{"compound": "ZrSe3", "space_group": "P21/m", "system": "Sn substituting for Se (site 2 of 3), 1 in 24", "method": "vdW-DF-C09", "remark": "doubtful: it includes the strain energy of another functional's geometry", "substitution energy E_sub [eV]": 0.08}
{"compound": "PdPtMg2", "space_group": "Cmmm", "method": "DFT (r2SCAN)", "lattice constant a [Å]": 6.046, "b-axis lattice constant [Å]": 6.832, "cell length c [Å]": 3.008}
{"compound": "Al2PAs", "space_group": "Pca21", "method": "mTASK", "electron band mass [m0]": 0.31}
{"compound": "Mg2STe (11-20)", "space_group": "R3m", "system": "8.5 Å thick film", "method": "DFT (r2SCAN)", "ionization energy [eV]": 5.96}
{"compound": "2H-WS2", "system": "Zr-for-W substitution, 1/8 substitution", "method": "MACE-MPA-0 (machine-learned potential)", "remark": "doubtful: it includes the strain energy of another functional's geometry", "substitution energy E_sub [eV]": -0.50}
{"compound": "antiperovskite Co3MgC", "system": "In-for-Mg substitution, 12.5% In substitution", "method": "DFT (r2SCAN)", "lattice constant a [Å]": 3.779, "mean dopant–neighbour distance over the 12 closest atoms [Å]": 2.678, "volumetric strain based on volume per atom [%]": 1.633}
{"compound": "HfP2S6", "space_group": "Fdd2", "system": "Te-for-P substitution, 1/8 substitution", "method": "optB88-vdW", "remark": "doubtful: it includes the strain energy of another functional's geometry", "substitution energy E_sub [eV]": 2.84}
{"compound": "HfPd2", "space_group": "I4/mmm", "method": "BEEF-vdW", "cell volume per atom [A^3/atom]": 17.4}
{"compound": "K2HfH6", "space_group": "P-62m", "method": "r2SCAN+rVV10", "calculated maximum gap around the Fermi energy [eV]": 4.194, "calculated HOMO-LUMO gap [eV]": 4.194}
{"compound": "Rh6SrGeAs3", "space_group": "P-6m2", "system": "neutral Rh vacancy (11-fold site), supercell size: 33 atoms, reference: pure elements", "method": "DFT (PBEsol)", "formation energy [eV]": 1.43}
{"compound": "Al4Ga4Te3Se5", "space_group": "P3m1", "system": "P-for-Se substitution (site 2 of 5), 1/20 substitution", "method": "r2SCAN+D4", "remark": "doubtful: the moment doesn't fit the electron count, so bands are partly filled on this k-mesh", "calculated maximum gap around the Fermi energy [eV]": 0.919, "calculated HOMO-LUMO gap [eV]": 0.000}
{"compound": "TaS2", "space_group": "R-3m", "system": "Mn-for-Ta substitution, 1/8 substitution", "method": "hybrid DFT (HSE06)", "remark": "doubtful", "total spin magnetic moment of the cell [μB]": 4.832}
{"compound": "Al5Ir4Nb", "space_group": "P4/mmm", "system": "Sn-for-Al substitution (site 3 of 3), 1/20 substitution", "method": "PET-OMat-S (machine-learned potential)", "substitution energy E_sub [eV]": 2.94}
{"compound": "AgCa2 (110)", "space_group": "Pnma", "system": "7.1 Å thick film", "method": "DFT-LDA", "vacuum work function [eV]": 3.18}
{"compound": "W2TaTi (010)", "space_group": "Imm2", "system": "9.0 Å thick film", "method": "WC", "remark": "doubtful: it includes the strain energy of another functional's geometry", "surface energy [J/m^2]": 2.82}
{"compound": "CuLa3N3", "space_group": "P4/mmm", "system": "neutral N vacancy (next to 1 Cu), simulation box of 28 atoms", "method": "hybrid DFT (HSE06)", "density of states within about 0.4 eV of the Fermi energy [states/eV per atom]": 0.236}
{"compound": "In3Au2PtY3 (10-10)", "space_group": "P-62m", "system": "19.9 Å thick film", "method": "r2SCAN+SOC", "vacuum work function [eV]": 3.53}
{"compound": "Ti4P3", "space_group": "I-43d", "system": "neutral Ti interstitial, simulation box of 28 atoms", "method": "rVV10", "density of states within about 0.4 eV of the Fermi energy [states/eV per atom]": 0.705}
{"compound": "RuCoZr2Si2", "space_group": "C2/m", "method": "DFT-LDA", "remark": "doubtful: it includes the strain energy of another functional's geometry", "ZrCoSi–ZrRuSi mixing energy (Cmcm endmembers as reference) [meV atom⁻¹]": -9.821}
{"compound": "K3H2F (100)", "space_group": "Immm", "system": "3.9 Å thick film", "method": "r2SCAN+rVV10", "ionization energy [eV]": 3.78}
{"compound": "Ni2Ir8V", "space_group": "C2/m", "method": "hybrid DFT (HSE06)", "calculated band gap E_g [eV]": 0.00}
{"compound": "NiPdMgO4", "space_group": "Imma", "system": "Pt-for-Pd substitution, 1/4 substitution", "method": "PBEsol+DMFT", "largest persistent d-electron local moment in the paramagnet [μB]": 1.859, "highest instantaneous on-site magnetic moment of the d electrons [μB]": 1.897}
{"compound": "MoFePtNi", "system": "(100) film, about 7 Å thick, with Cr for the outermost Fe", "method": "DFT (PBEsol)", "mean distance to the closest neighbouring atom [Å]": 2.519, "thickness between the outermost atoms [Å]": 5.721, "nearest-neighbor distance between a substituted site and the rest of the film [Å]": 2.599}
{"compound": "Pb2SrF6 (001)", "space_group": "Immm", "system": "6.2 Å thick film", "method": "sX-LDA", "ionization energy [eV]": 7.35}
{"compound": "BiLuBa2O6", "space_group": "C2/m", "system": "neutral Ba vacancy, supercell size: 30 atoms, reference: pure elements", "method": "DFT (PBEsol)", "formation energy [eV]": 9.07}
{"compound": "Al2MgSe4", "space_group": "I-4", "system": "neutral Al vacancy (site 1 of 2), simulation box of 35 atoms", "method": "DFT (r2SCAN)", "average outward breathing displacement of the defect's nearest neighbours [Å]": -0.281, "largest displacement of a host atom [Å]": 1.133}
{"compound": "Ga2Te5", "space_group": "I4/m", "system": "In substituting for Ga, 1 in 8", "method": "hybrid DFT (HSE06)", "calculated maximum gap around the Fermi energy [eV]": 1.625, "calculated HOMO-LUMO gap [eV]": 1.625, "experiment": "Ga2Te5 (I4/m): smallest direct gap 1.36 eV (film, optical absorption corrected for scattering)"}
{"compound": "Al2ZnPtCa", "space_group": "I4mm", "method": "DFT (PBEsol)", "density of states within about 0.4 eV of the Fermi energy [states/eV per atom]": 0.477}
{"compound": "GaIn3Se4", "space_group": "Pm", "system": "2D form, 2 monolayers", "method": "rSCAN", "remark": "doubtful", "electron affinity χ [eV]": 4.60}
{"compound": "Al4PtCeGe2", "space_group": "R-3m", "method": "DFT (PBEsol)", "maximum local spin moment [μB]": 0.544}
{"compound": "PtTa", "space_group": "Pmma", "method": "DFT (r2SCAN)", "lattice constant a [Å]": 4.648, "b-axis lattice constant [Å]": 2.783, "cell length c [Å]": 5.005, "crystal density [g/cm3]": 19.29, "mean distance to the closest neighbouring atom [Å]": 2.783, "smallest interatomic separation [Å]": 2.783}
{"compound": "AuCu5Sn3Bi3", "space_group": "P3m1", "system": "neutral Au-on-Sn antisite (site 2 of 3), 36-atom cell, from the pure elements", "method": "mBEEF", "remark": "doubtful: it includes the strain energy of another functional's geometry", "formation energy [eV]": 0.49}